First-principles data

PBE+D3(BJ) predicts that a 2D slab of Se₂SnZn (No. 160) (3 layers) (remark: doubtful) has an ionization energy of 4.0 eV.
HSE06 predicts that a (112̄0) slab of ordered LiCl₀.₅Br₀.₅ (No. 156) (8.0 Å film) has an ionization energy of 8.1 eV.
r2SCAN predicts that a (112̄0) slab of ordered Hg₀.₅Mg₀.₅Te (No. 160) (6.9 Å film) has an ionization energy of 5.5 eV.
PBE+D3(BJ) gives a 2D slab of 1T-hafnium diselenide (No. 164) (4 layers) an ionization energy of 5.4 eV.
HSE06@PBE predicts that the (100) surface of PbZnPF (P4/nmm) (5.9 Å film) has an ionization energy of 5.2 eV.
r²SCAN+D4 gives a 2D slab of tetradymite-type Sb₂SeTe₂ (1 layer) an ionization energy of 5.0 eV.
PBE predicts that a (100) slab of BrO₂PbSb (No. 107) (5.9 Å film) has an ionization energy of 5.2 eV.
LDA gives a 2D slab of AsP₂Si₃ (remark: doubtful) an ionization energy of 5.8 eV.
PBE gives a (101) slab of ordered Hf₀.₂Zr₀.₈O₂ (No. 87) (8.5 Å film) an ionization energy of 6.4 eV.
HSEsol predicts that a 2D slab of ordered InTe₀.₅S₀.₅ (remark: doubtful) has an ionization energy of 6.4 eV.
PBEsol+U predicts that a (100) slab of β-cuprous aluminate (7.8 Å film) has an ionization energy of 5.7 eV.
PBE predicts that a (100) slab of AlGa₂P₃ (No. 119) (3.9 Å film) has an ionization energy of 5.7 eV.
PBE+D3(BJ) gives the (111) surface of diamond-cubic Ge (Fd-3m) (6.6 Å film, hydrogen-capped) an ionization energy of 4.6 eV.
r2SCAN gives a sheet of HfSSe (remark: doubtful) an ionization energy of 6.2 eV.
MS2 predicts that a (010) slab of Ge₂N₄Si (No. 11) (7.6 Å film) has an ionization energy of 6.0 eV.
BLYP predicts that a (112̄0) slab of ordered Sc₀.₅Al₀.₅N (No. 166) (7.6 Å film) has an ionization energy of 3.2 eV.
PBE gives a (112̄0) slab of ordered Hg₀.₅Mg₀.₅Se₀.₅Te₀.₅ (No. 160) (9.0 Å film) an ionization energy of 5.5 eV.
PBE+D3(BJ) gives a 2D slab of CdCl₂ (cadmium(II) chloride) (No. 166) (4 layers) an ionization energy of 7.9 eV.
HSEsol gives the (010) surface of SiGe (Cm) (6.0 Å film, hydrogen-capped) an ionization energy of 5.2 eV.
r2SCAN gives lithium replacing cobalt in a sheet of CoCl₂ (cobalt(II) chloride) (14.3% Li) an ionization energy of 7.0 eV.
HSE06 gives a 2D slab of CdH₂O₂ an ionization energy of 5.4 eV.
PBEsol+D3(BJ) gives a (010) slab of ordered Ga₀.₅Al₀.₅As (No. 26) (13.8 Å film) an ionization energy of 5.1 eV.
HSE06@PBE gives a (110) slab of GaP (gallium(III) phosphide) (9.7 Å film) an ionization energy of 5.8 eV. As measured, the (110) surface of GaP (F-43m) has an ionisation energy of 6.01 eV ((110) face).
MS2 gives a (112̄0) slab of As₂In₃Sb (No. 156) (6.6 Å film) an ionization energy of 4.9 eV.
HSE06@PBE gives a (001) slab of low cristobalite (silicon dioxide) (7.1 Å film) an ionization energy of 9.5 eV. Measurements on SiO2 (amorphous) find an ionisation energy of 9.4 eV.
RPBE gives a 2D slab of ordered MoSe₀.₂₅S₁.₂₅Te₀.₅ (remark: doubtful) an ionization energy of 5.3 eV.
PBE predicts that the (11-20) surface of BaTaSbO6 (P312) (8.1 Å film) has an ionization energy of 7.3 eV.
PBEsol gives a (001) slab of rocksalt magnesium sulphide (No. 225) (12.9 Å film) an ionization energy of 5.5 eV.
PBE predicts that a (112̄0) slab of AlBN₂ (No. 156) (4.3 Å film) has an ionization energy of 4.9 eV.
PBE+D3(BJ) predicts that a 2D slab of tetradymite-type Bi₂SeTe₂ (1 layer) has an ionization energy of 5.4 eV.
optB88-vdW gives a (110) slab of ordered Mg₀.₅Cd₀.₅Te (No. 122) (4.6 Å film) an ionization energy of 5.8 eV.
HSE06 gives a 2D slab of Ge₃HSi (with Cl for the outermost H) an ionization energy of 6.2 eV.